DFT results

AuMg₃Zn₈ (R3m, #160), gallium substitutional on zinc (site 2 of 4), 3.12% Ga
functional: LDA
near-Fermi-level density of states (DOS, window half-width ≈ 0.4 eV): 0.272 states/eV per atom

IrNiScY (F4̄3m, #216), (110) face, 11.6 Å film
functional: PBEsol
vacuum work function: 3.55 eV

Ge₂PtSe₂Te₂ (C2/m, #12), 2D form, 1 layer
functional: r2SCAN+rVV10
E_vac − E_VBM: 5.67 eV

CuLuO₂ (P6₃/mmc, #194), strontium substitutional on lutetium, 1 in 8
functional: PBEsol
remark: doubtful
energy of substitution: 3.15 eV

MnRh₂Zr (Fm3̄m, #225), neutral antisite rhodium on the zirconium sublattice, 32-atom cell
functional: r2SCAN
near-Fermi-level density of states (DOS, window half-width ≈ 0.4 eV): 0.382 states/eV per atom
spin polarization around the Fermi energy: -4.22 %
M_tot per cell: 40.97 Bohr magnetons
largest on-site spin moment: 4.195 Bohr magnetons

PdPtScZr (F4̄3m, #216)
functional: PET-OMAD-S (machine-learned potential)
softest optical mode frequency at q = 0 (negative if unstable): 29.64 1/cm

FePt2Au (R-3m), (11-20) surface, 6.9 Å film
functional: HSE12s
magnetic moment: 1.04 μB/atom

rutile-type IrO₂
functional: HSE06
near-Fermi-level density of states (DOS, window half-width ≈ 0.4 eV): 0.377 states/eV per atom

AuCuSi₂Y, thin (100)-oriented layer, about 10 Å thick, with Cd for the outermost Au
functional: HISS
near-Fermi-level density of states (DOS, window half-width ≈ 0.2 eV): 0.365 states/eV per atom

Ni₂SeTe₂ (P1̄, #2), (100) face, 10.9 Å film
functional: PBEsol
vacuum work function: 4.91 eV

MnSe (P6₃/mmc, #194)
functional: PBEsol+SOC
remark: not the ground state
near-Fermi-level density of states (DOS, window half-width ≈ 0.4 eV): 0.804 states/eV per atom
largest on-site spin moment: 3.586 Bohr magnetons
maximum absolute local orbital moment: 0.032 Bohr magnetons

Y3Pd8Cu (Cm), neutral Pd vacancy (site 2 of 4), 36-atom cell, from the pure elements
functional: optB88-vdW
remark: doubtful: it includes the strain energy of another functional's geometry
formation energy E_f: 1.44 eV

Y3NiAl3 (P-1), neutral Ni interstitial, 28-atom cell, from the pure elements
functional: PBEsol
remark: doubtful: it relaxed to a cell whose proportions differ from the given one's by over 8%
formation energy E_f: -0.22 eV

SnSb3 (R-3m), (0001) surface, 11.0 Å film
functional: HISS+SOC
remark: doubtful
near-Fermi-level density of states (DOS, window half-width ≈ 0.2 eV): 0.265 states/eV per atom

Ba2TbSbO6 (Fm-3m)
functional: PBEsol
mean atomic volume: 15.0 Å^3/atom
experiment: volume = 15.09 Å³/atom (diffraction)

Ca₄IrO₆ (R3̄c, #167), carbon substitutional on oxygen, 1 in 24
functional: r2SCAN+rVV10
M_tot per cell: 2 Bohr magnetons
largest on-site spin moment: 0.464 Bohr magnetons